First-principles data

Task: estimate the DFT-r2SCAN result for SnPd4Sc (C2/m).
Answer: Sc 3d PDOS per atom integrated over occupied states 1.7, occupied Sc 3d band centre relative to EF -2.77 eV, Pd 4d PDOS per atom integrated over occupied states 9.4, occupied Pd 4d band centre relative to EF -2.97 eV, Sn 5s PDOS per atom integrated over occupied states 1.3 and occupied Sn 5s band centre relative to EF -8.28 eV

Task: estimate the r2SCAN+rVV10 result for La4SiSeS2 (P2/m).
Answer: electronic density of states at the Fermi level N(EF) 0.38 per eV per atom

Task: estimate the DFT-r2SCAN result for TiCdO3 (Pmc21).
Answer: volume per atom 11.0 Å³ per atom
Experimentally, TiCdO3 (Pna21) has a volume of 11.03 Å³/atom (diffraction).

Task: estimate the DFT-r2SCAN result for CaPtAl5 (P4/mmm).
Answer: Fermi-level density of states g(EF) in the presence of SOC 0.24 per eV per atom and cohesive energy including spin-orbit coupling 4.13 eV atom⁻¹

Task: estimate the DFT-r2SCAN result for InRuNiSc (F-43m).
Answer: real part ε1 of the complex permittivity for 633 nm light 1.7 and ε″(633 nm) 15

Task: estimate the r2SCAN+U result for Pu2KO7 (Pm).
Answer: electric field gradient Vzz at K 1.54 ×10²¹ V/m², potassium electric field gradient (EFG) asymmetry parameter 0.29, K NQCC (absolute value) 2.24 MHz and max. NQR freq. (K) 1.14 MHz

Q: What does DFT-r2SCAN give for Ir3MnY2 (P63/mmc)?
A: The Y 4d PDOS per atom integrated over occupied states is 2.2, the occupied Y 4d band centre relative to EF is -2.64 eV, the Mn 3d PDOS per atom integrated over occupied states is 5.6, the occupied Mn 3d band centre relative to EF is -2.82 eV, the Ir 5d PDOS per atom integrated over occupied states is 8.0 and the occupied Ir 5d band centre relative to EF is -2.83 eV.

Q: What does r2SCAN+rVV10 give for TiFeCsSe3 (P21/m)?
A: The mean Bader charge on cesium atoms is 0.79 e, the mean Bader charge on iron atoms is 0.73 e, the mean Bader charge on titanium atoms is 1.65 e and the mean Bader charge on selenium atoms is -1.06 e.

Task: estimate the DFT-r2SCAN result for Li2ZrTeO6 (R3).
Answer: conduction-band effective mass 0.79 m0

Q: What does DFT-r2SCAN give for Hf4Ni3Al16 (P4/mmm)?
A: The Fermi-level density of states g(EF) in the presence of SOC is 0.38 per eV per atom and the cohesive energy including spin-orbit coupling is 4.55 eV atom⁻¹.

Q: What does DFT-r2SCAN give for PuLi2AsN (I4/mcm)?
A: The hole effective mass in the ab plane is 0.49 m0 and the hole mass parallel to the c-axis is 3.2 m0.

Task: estimate the DFT-r2SCAN result for NiZrC (P-62m).
Answer: product of resistivity and electron mean free path along the least favourable axis 65.2 ×10⁻¹⁶ Ω m²

Q: What does r2SCAN+rVV10 give for C8H15FN6O4S (P-1)?
A: The calculated Eg^dir is 3.65 eV.

Task: estimate the r2SCAN shifted to the HSE06 gap result for LiPTeO5 (P-1).
Answer: E_onset (direct absorption, α = 1/μm) 5.29 eV, calculated onset energy in excess of the band gap Eg 0.13 eV, E_onset (direct absorption, α = 10/μm) 5.67 eV, absorption coefficient at 589 nm from direct transitions 0.00 per μm and theoretical maximum power conversion efficiency of a 0.5 μm thick solar cell from direct absorption 0.0 %

Task: estimate the r2SCAN+rVV10 result for AuAgSr2Sb2 (P-6m2).
Answer: CIELAB lightness L* 78, CIE 1976 a* coordinate -4, b* value 2 and C* (CIELAB color) 4

Q: What does DFT-r2SCAN give for KZrHP2O8 (P2/c)?
A: The conduction-band effective mass is 2.20 m0.

Task: estimate the r2SCAN+U+rVV10 result for Mn2Sb3O5I3 (P-1).
Answer: 11 component of the elastic stiffness tensor in Voigt notation 70.3 GPa, 12 component of the elastic stiffness tensor in Voigt notation 7.6 GPa, 13 component of the elastic stiffness tensor in Voigt notation 13.7 GPa, 22 component of the elastic stiffness tensor in Voigt notation 27.9 GPa, 23 component of the elastic stiffness tensor in Voigt notation 12.2 GPa and 33 component of the elastic stiffness tensor in Voigt notation 43.5 GPa

Q: What does DFT-r2SCAN give for Tb5Si3C (P63/mcm)?
A: The Bader volume averaged over Tb sites is 17.9 Å³, the Bader volume averaged over Si sites is 31.8 Å³ and the Bader volume averaged over C sites is 16.9 Å³.

Task: estimate the DFT-r2SCAN result for W2GdKO8 (C2/c).
Answer: me* (DOS) 8.0 m0, effective conduction band density of states (300 K) 5.7e+20 per cm³, spacing of the two lowest conduction bands in the spin channel of the CBM 0.18 eV, exchange splitting between the conduction band minima of the two spin channels 0.00 eV, hole mass 4.0 m0 and valence band DOS mass 5.9 m0

Task: estimate the r2SCAN+rVV10 result for C18H16IS8 (P-1).
Answer: real part ε1 of the complex permittivity for 633 nm light 5.1 and ε″(633 nm) 1.3

Task: estimate the r2SCAN+rVV10 result for CuRb2Cs3Sb2 (R-3m).
Answer: electric field gradient Vzz at Rb 4.45 ×10²¹ V/m², rubidium electric field gradient (EFG) asymmetry parameter 0.00, Rb NQCC (absolute value) 14.4 MHz, max. NQR freq. (Rb) 7.18 MHz, electric field gradient Vzz at Cu -7.81 ×10²¹ V/m² and copper electric field gradient (EFG) asymmetry parameter 0.00

Task: estimate the r2SCAN+rVV10 result for RbGeTaSe5 (P-1).
Answer: Ge NQCC (absolute value) 19.2 MHz, max. NQR freq. (Ge) 3.08 MHz, electric field gradient Vzz at Ta 6.78 ×10²¹ V/m², tantalum electric field gradient (EFG) asymmetry parameter 0.63, Ta NQCC (absolute value) 520 MHz and max. NQR freq. (Ta) 107 MHz

Q: What does DFT-r2SCAN give for ZnFe9Ge2 (I4/mmm)?
A: The Fe–Fe nearest-neighbor distance is 2.53 angstrom, the nearest-neighbour bond length d(Fe–Ge) is 2.53 angstrom and the nearest-neighbour bond length d(Fe–Zn) is 2.53 angstrom.

Q: What does GW (G0W0@r2SCAN) give for ZrCaO3 (Cmcm)?
A: The calculated energy band gap is 5.88 eV.